First-principles data

Formula, Space group, System, Functional, Result, experiment
RbInI4O12, "C2, #5", -0.5% (001) biaxial strain, r²SCAN, lattice parameter a 13.14 Å; length of lattice vector b 5.526 Å; c-axis lattice parameter 9.031 Å; density 4.856 g/cm³; nearest-neighbor distance averaged over all atoms 1.884 Å; minimum distance from O to its nearest neighbors 1.786 Å, -
Pb5Si4C3, Pm, at 2 GPa, r²SCAN, lattice parameter a 7.251 Å; length of lattice vector b 3.886 Å; c-axis lattice parameter 9.519 Å; density 7.337 g/cm³; nearest-neighbor distance averaged over all atoms 2.089 Å; minimum distance from C to its nearest neighbors 1.357 Å, -
L10 VRh, -, -, r²SCAN, lattice parameter a 2.719 Å; c-axis lattice parameter 3.624 Å; density 9.534 g/cm³; nearest-neighbor distance averaged over all atoms 2.642 Å; minimum distance from Rh to its nearest neighbors 2.642 Å; longest center-to-vertex distance in the Rh coordination polyhedron 2.719 Å, "a = 2.749, c = 3.595 Å (diffraction)"
CaCu3O4, "Cmmm, #65", -, r²SCAN, lattice parameter a 5.421 Å; length of lattice vector b 10.83 Å; c-axis lattice parameter 3.271 Å; density 5.097 g/cm³; nearest-neighbor distance averaged over all atoms 1.990 Å; minimum distance from O to its nearest neighbors 1.917 Å, -
Cs4Ag2PAs, "Amm2, #38", +0.8% (100) biaxial strain, HSE06, lattice parameter a 6.452 Å; length of lattice vector b 11.20 Å; c-axis lattice parameter 8.202 Å; density 4.782 g/cm³; nearest-neighbor distance averaged over all atoms 3.123 Å; minimum distance from Cs to its nearest neighbors 3.767 Å, -
Ca2Ta2O7, Fd-3m, -1.6% uniaxial strain along [111], HSE06, lattice parameter a 10.41 Å; density 6.527 g/cm³; nearest-neighbor distance averaged over all atoms 2.042 Å; minimum distance from Ta to its nearest neighbors 1.956 Å; longest center-to-vertex distance in the Ta coordination polyhedron 1.977 Å; average transverse strain 0.347 %, "unstrained Ca2Ta2O7 (pyrochlore, Fd-3m): a = 10.42 Å"
K2CuCoH6, "P-3m1, #164", -, r²SCAN, lattice parameter a 5.574 Å; c-axis lattice parameter 4.659 Å; density 2.738 g/cm³; nearest-neighbor distance averaged over all atoms 1.848 Å, -
C3H3BrN2S3, "P2_1/m, #11", -, r²SCAN+D3(BJ), lattice parameter a 7.030 Å; length of lattice vector b 6.806 Å; c-axis lattice parameter 8.292 Å; density 2.066 g/cm³; nearest-neighbor distance averaged over all atoms 1.380 Å; β (conventional cell) 99.87 degrees, -
Ba2Pt4GeSb3, "P-4m2, #115", +2.4% (110) biaxial strain, r²SCAN, lattice parameter a 4.705 Å; c-axis lattice parameter 10.82 Å; density 10.36 g/cm³; nearest-neighbor distance averaged over all atoms 2.853 Å; minimum distance from Pt to its nearest neighbors 2.656 Å; longest center-to-vertex distance in the Pt coordination polyhedron 2.814 Å, -
Sn5Se6, "C2/m, #12", -, r²SCAN, lattice parameter a 7.185 Å; length of lattice vector b 12.42 Å; c-axis lattice parameter 7.211 Å; density 5.823 g/cm³; nearest-neighbor distance averaged over all atoms 2.854 Å; β (conventional cell) 108.9 degrees, -
Sc6Se5, "C2/m, #12", -, PBEsol, lattice parameter a 6.523 Å; length of lattice vector b 11.27 Å; c-axis lattice parameter 6.535 Å; density 4.872 g/cm³; nearest-neighbor distance averaged over all atoms 2.642 Å; β (conventional cell) 109.5 degrees, -
NpAl2, "Fd-3m, #227", -, PBEsol, lattice parameter a 7.642 Å; density 8.662 g/cm³; nearest-neighbor distance averaged over all atoms 2.857 Å, "a = 7.785 Å (X-ray diffraction), density 8.189 g/cm³ (X-ray density)"